Simulation summary

Ta5Nb5Mn2 (space group Pmmm) | rSCAN (remark: doubtful: it includes the strain energy of another functional's geometry) | heat of formation: 0.06 eV/atom
rammelsbergite (NiAs2) | r²SCAN | a-axis lattice constant: 4.754 Å | b-axis lattice constant: 5.770 Å | lattice parameter c: 3.553 Å | crystallographic density Dx: 7.106 g/cm3 | mean nearest-neighbor separation: 2.346 Å | shortest Ni–neighbor distance in the first coordination shell: 2.346 Å [lab value: a = 4.79 Å (oP6, on the paper's own axes), density = 7.091 g/cm³ (rammelsbergite, 300 K)]
Mg2HfGeO6 (space group R3, no. 146) | HSE06 | computed direct gap Eg,dir: 5.997 eV
C5H7N11O6 (space group P-1, no. 2), at a pressure of 1 GPa | HSE06+D3(BJ) (remark: doubtful: the cell isn't fully relaxed) | average volume per atom: 9.5 Å3/atom [lab value: C5H7N11O6 (P-1) at ambient pressure: volume = 9.97 Å³/atom (150 K, diffraction)]